First-principles data

clean amorphous HfO$_2$ surface, etch step CF4(g) → CF3 (on 1 O) + F (on 1 Hf) (CF4 breaking its C-F bond), A = 1.19 nm² per surface cell by transition-state theory on RPBE//r²SCAN+rVV10 (remark: not checked against measurements; one patch of a glass that a learned potential made) -> log10(rate/s⁻¹) per free site, from the gas at 1 Torr and 25 °C -30.8, log10(rate/s⁻¹) per free site, from the gas at 1 Torr and 250 °C -16.6, log10(rate/s⁻¹) per free site, from the gas at 1 Torr and 600 °C -8.9
low-density amorphous structure of InGaZnO$_4$ at 4.75 grams per cubic centimetre, O atom (bonded to 2 In and 1 Zn; 1.80 Å from the defect) at interstitial H (charge -1; as a hydroxyl; nearest metals Ga at 2.5 Å, Zn at 2.7 Å, In at 2.8 Å, In at 3.1 Å and In at 3.1 Å) by LAK on r²SCAN geometries (remark: such values missed their lab check; a learned potential made the glass; metals trap two of the electrons, and in HSE06 such forms are almost never as stable as charge +1; includes a lasting rearrangement of the glass) -> ¹⁷O QCC (C_Q) 3.62 MHz
polar orthorhombic (Pca21) HfO$_2$ with Fe on 6.25% of the cation sites and compensating vacancies on 1.56% of the O sites, no applied stress, one quasirandom Hf$_{30}$Fe$_2$O$_{63}$ supercell, single-domain homogeneous reversal by way of the T phase (P4_2/nmc) by DFT-r2SCAN (remark: not checked against measurements; the tetragonal structure is distorted) -> ΔE$_{sw}$ (switching barrier) 60.1 meV per formula unit, energy of the polarization-reversed state with respect to the starting state, for a fixed dopant arrangement 6.8 meV per formula unit, spontaneous polarization P$_s$ (half the switched charge along c) 47.8 μC/cm²
shorted metal-ferroelectric-metal structure of Pca2_1 Hf$_{0.5}$Zr$_{0.5}$O$_2$(001) with W(110) as top and bottom electrodes, 8 cation layers thick, ordered alloy, bcc W strained to match the film, abrupt interfaces, single domain, polarization relative to cubic fluorite, 1/2 extra F per outermost cation at the top interface, P pointing away from that interface by PBEsol on r²SCAN+rVV10 geometries (remark: not checked against measurements) -> ΔΦ$_{Bn}$ (top interface, vs. stoichiometric interface) -0.17 eV
gas-phase dissociative electron attachment e⁻ + HfCp2H2 → HfCp2H + H⁻ by PBE0-D3(BJ)//ωB97X-D3(BJ) (remark: not checked against measurements) -> thermochemical threshold E$_{th}$(0 K) 2.42 eV
gaseous LuI, name: lutetium monoiodide by ωB97M-V//ωB97X-D3(BJ) (remark: not checked against measurements) -> vertical IE 7.10 eV, AIE 7.12 eV
stack of SiO2 on the polar faces of GaN, IF1, GaN(0001) Ga-face/SiO$_2$ by TASK (remark: one small model of the interface; the same calculation in HSE06 missed its lab check) -> valence band offset, E$_{VBM}$(GaN) − E$_{VBM}$(a-SiO$_2$) 0.92 eV, conduction-band discontinuity ΔE$_c$, amorphous SiO$_2$ minus GaN 4.47 eV
graphene-supported In_5 cluster, minimum-energy configuration found, non-reacted with the surface by r²SCAN+rVV10 (remark: this method missed its lab check) -> E$_b$/n relative to isolated adatoms (positive = attractive) 0.69 eV, detachment energy of one atom to an isolated adatom 1.05 eV, average binding energy per atom of the supported cluster, free-atom reference (positive = bound) 1.56 eV, fragmentation energy into adsorbed clusters of 3 and 2 atoms 1.92 eV
Au2ScAl (Fm-3m) by DFT-PBEsol (remark: the lattice has imaginary phonons at 295 K in one or more functionals) -> a-axis length 6.5089 Å; vs experiment: a = 6.526 Å (polycrystal, powder X-ray diffraction)
2H-AlN, P$_{Al}$, q = -2, P relaxed off-site, no electron–phonon scattering, defect density 1e20 cm⁻³ by r²SCAN + T-matrix and Boltzmann transport (remark: this method missed its lab check on dopants that give free carriers; the defect's scattering is probably a little low) -> mode-averaged phonon-defect scattering rate at 2 THz with only the interatomic force constants (IFCs) perturbed 7.0 ns⁻¹, mode-averaged phonon-defect scattering rate at 3 THz with only the interatomic force constants (IFCs) perturbed 220 ns⁻¹, mode-averaged phonon-defect scattering rate at 4 THz with only the interatomic force constants (IFCs) perturbed 96 ns⁻¹, mode-averaged phonon-defect scattering rate at 6 THz with only the interatomic force constants (IFCs) perturbed 160 ns⁻¹, mode-averaged phonon-defect scattering rate at 8 THz with only the interatomic force constants (IFCs) perturbed 190 ns⁻¹, mode-averaged phonon-defect scattering rate at 12 THz with only the interatomic force constants (IFCs) perturbed 170 ns⁻¹
the reaction 3/10 Mo3Si(s) + MoCl5(g) → 19/10 MoCl2(s) + 3/10 SiCl4(g) by r²SCAN+rVV10//rev-vdW-DF2 (remark: this method missed its lab check, putting depositions too far uphill) -> reaction energy (electronic) -2.94 eV, Gibbs free energy of reaction at 200 °C and 1 bar partial pressure of each gas -2.02 eV, Gibbs free energy of reaction at 300 °C and 1 bar partial pressure of each gas -1.84 eV, Gibbs free energy of reaction at 400 °C and 1 bar partial pressure of each gas -1.66 eV
Ru(0001) (clean surface), RuO4 adsorbed on a full inhibitor layer of bis(dimethylamino)dimethylsilane (bound by SiMe2(NMe2)2 → SiC6H17N2* + ½ H2; 1.9 per nm²), less one molecule per cell,, slab cell with a surface area of 1.57 nm² by transition-state theory on r²SCAN+rVV10 (remark: not checked against measurements; with estimated vibrations) -> Arrhenius parameter E$_a$ of molecular desorption at 250 °C 4.91 eV, log₁₀ of the Arrhenius prefactor for desorption of the intact molecule, in s⁻¹, at 250 °C 17.7, log10(k$_{des}$/s⁻¹) for molecular desorption at 150 °C -40.8, log10(k$_{des}$/s⁻¹) for molecular desorption at 250 °C -29.6, log10(k$_{des}$/s⁻¹) for molecular desorption at 350 °C -22.0
a-In–Ga–Zn–O with cation ratio In:Ga:Zn = 2:1:1, In atom (with a share of the trapped electrons; neighbours O at 2.14, 2.20, 2.26, 2.26 and 2.40 Å; nearest metal Zn at 2.85 Å; 2.25 Å from the defect) at an O vacancy (charge 0; the missing O was bonded to 2 In, 1 Ga and 1 Zn; nearest metals Zn at 1.4 Å, In at 2.3 Å, In at 2.4 Å, Ga at 2.4 Å and Zn at 3.5 Å) by DFT-r2SCAN (remark: a learned potential made the glass; it may ionize in a larger cell) -> Δn$_s$ in the atomic sphere relative to the same atom without the defect 0.11
orthorhombic Hf$_{0.5}$Zr$_{0.5}$O$_2$ slab between the (111) surfaces of two TiN electrodes, with a further 5.6 O atoms per square nanometre, Ti atom (bonded to 1 H at 1.74 Å and 5 N at 2.14 to 2.20 Å; bonded to the added H; 2.3 Å into the electrode from the electrode's outer plane that the polarization points towards) at interstitial H (2.6 Å into the electrode from the electrode's outer plane that the polarization points towards) in a stack by r²SCAN ΔSCF (remark: atoms' shifts narrowly missed their lab check; one small model of the interface; the oxide has a head-to-head domain wall) -> E$_B$(Ti 2p3/2) relative to E$_F$, calibrated to one measured peak 455.04 eV, E$_B$(Ti 2p) − mean E$_B$(Ti 2p, defect-free electrode interior) -0.12 eV
gaseous NHCl⁺, cation of: chlorohydridonitrogen by ωB97M-V//ωB97X-D3(BJ) (remark: a ground state's spin is unsure) -> ground-state multiplicity 3
Al$_3$Ru$_2$ (No. 139), randomly placed Al atoms on Ru sites, 15% of Ru sites, equivalent to 6.0 per 100 total lattice sites, no thermal vibrations, isotropic average by LDA + Kubo-Greenwood on PBEsol geometries (remark: not checked against measurements) -> electrical resistivity in the T → 0 limit 192 uOhm cm, ratio of residual resistivity ρ$_0$ to defect content 32 μΩ cm per % of sites
gaseous AuCl(OH2) by PBE0-D3(BJ) -> r(Au-Cl) between the central atom and the ligand 2.207 Å, r(Au-O) between the central atom and the ligand 2.131 Å, intrinsic atomic orbital charge on the central Au 0.36 e, QTAIM atomic charge q(Au) at the central atom 0.32 e
surface reaction MoO$_2$F_ads → MoO$_2$_ads + F_ads on Mo(110) with 10.7 × 10¹⁴ cm⁻² of preadsorbed O, lateral cell area: 1.12 nm² by harmonic transition-state theory on r²SCAN+rVV10//rev-vdW-DF2 (remark: the same calculation in rev-vdW-DF2 missed its lab check on clean surfaces' barriers; the layer rearranges into a higher form than its reference, and a lower one may exist; the layer has a lower arrangement that the search missed; the barrier may be too high, as the path starts above the reactants' lowest state; the surface itself rearranges) -> log10 of the rate constant of the forward reaction in s⁻¹ at 200 °C -11.6, log10 of the rate constant of the forward reaction in s⁻¹ at 300 °C -7.4, log10 of the rate constant of the forward reaction in s⁻¹ at 400 °C -4.5, log10 of the reverse reaction rate per site in s⁻¹ at unit coverages and 300 °C 2.1
SiZr$_2$ (No. 140), J ∥ [10$\bar{1}$] on (111), single crystal, Fuchs-Sondheimer-type diffuse surfaces with p = 0 by r²SCAN + a Boltzmann size-effect model (remark: not checked against measurements; its bulk resistivity comes from a calculation that missed its lab check) -> electrical resistivity at T = 295 K for a square cross-section interconnect line with 5 nm width 68.9 uOhm cm, electrical resistivity at T = 295 K for a square cross-section interconnect line with 10 nm width 46.7 uOhm cm, electrical resistivity at T = 295 K for a square cross-section interconnect line with 20 nm width 35.0 uOhm cm
low-cristobalite SiO$_2$(101) (single-silanol coverage: 4.9 nm⁻²), band of the Si-O stretch of O bonded to Ga and Si (one mode per cell) at the reacting site after the step O-H* + GaMe3 → O-GaMe2* + CH4, A$_{cell}$ = 1.6 nm² by DFT-PBEsol (remark: not checked against measurements; the product may have lower forms; rough, from few k-points) -> integrated IR absorption intensity per cell, summed over both in-plane polarisations 150 km/mol
the gas-phase reaction Ru(dmpd)2 → Ru(dmpd) + dmpd, dmpd: 2,4-dimethylpentadienyl by a collision-limit estimate on PBE0-D3(BJ) with Lindemann falloff (remark: not checked against measurements) -> log10(k$_{max}$ / s⁻¹) at 300 °C in 100 Pa N$_2$, with k$_{max}$ an upper bound on the rate constant -17.4
Si$_{0.5}$Ge$_{0.5}$(100)-(2×1) with the single dangling bond of every dimer atom passivated by H, band of the antisymmetric Mo-O stretch of O bonded to Mo (one mode per cell) at the reacting site after the step Si-H* + MoO2Cl2 → Si-MoO2Cl* + HCl, A$_{cell}$ = 1.2 nm² by DFT-PBEsol (remark: not checked against measurements; one random arrangement of the alloy; the product may have lower forms) -> per-cell infrared absorption intensity for light polarized normal to the surface 9.7 km/mol
N2 adsorbed on Mo/Si-terminated tetragonal MoSi2(110) by RPBE//rev-vdW-DF2 (remark: the same calculation in rev-vdW-DF2 missed its lab check on binding energies) -> Gibbs adsorption energy within the harmonic approximation at 200 °C and 10 Pa 0.54 eV, Gibbs adsorption energy within the harmonic approximation at 300 °C and 10 Pa 0.76 eV, Gibbs adsorption energy within the harmonic approximation at 400 °C and 10 Pa 0.98 eV
Nb-substituted 2H-MoS$_2$ (P63/mmc, 4.17% of Mo replaced, N_Nb = 7.7×10²⁰ cm⁻³), bulk layered material, ordered neutral dopants, lattice constants fixed at pristine r2SCAN+rVV10 values, SOC neglected by r²SCAN on r²SCAN+rVV10 geometries (remark: not checked against measurements) -> energy of the conduction valley at K relative to the band edge (undoped host) 0.064 eV, change on doping in the energy of the conduction valley at K relative to the band edge 0.025 eV